FeSi-type RhSi: theory against experiment

Formation energy. Calculations give -0.808 eV/atom with r2SCAN, -0.73 eV/atom with the RPA on formation and cohesion (on r2SCAN's orbitals), -0.76 eV/atom with the RPA on formation and cohesion (on PBEsol's orbitals), -0.885 eV/atom with PBEsol and -0.789 eV/atom with PBE. Measurements give -122.17 kJ/mol, or -0.63312 eV/atom (formation enthalpy).

Lattice constant a. Calculations give 4.718 Å with PBE and 4.686 Å with r2SCAN. In the lab it is 4.675 Å (FeSi type (B20), X-ray diffraction) and 4.676 Å (FeSi type (B20)).

Plasma energy. Calculations give 1.44 eV with r2SCAN, from the Fermi surface and 1.44 eV with r2SCAN. Measurements give 1.39 eV (give or take 0.08, from 10 to 295 K, by optical reflectivity, on a single crystal).

Density. Calculations give 8.48 g/cm³ with r2SCAN, 8.53 g/cm³ with PBEsol and 8.281 g/cm³ with PBE. Experiment gives 8.513 g/cm³ (cubic) and 8.5 g/cm³ (B20, X-ray density).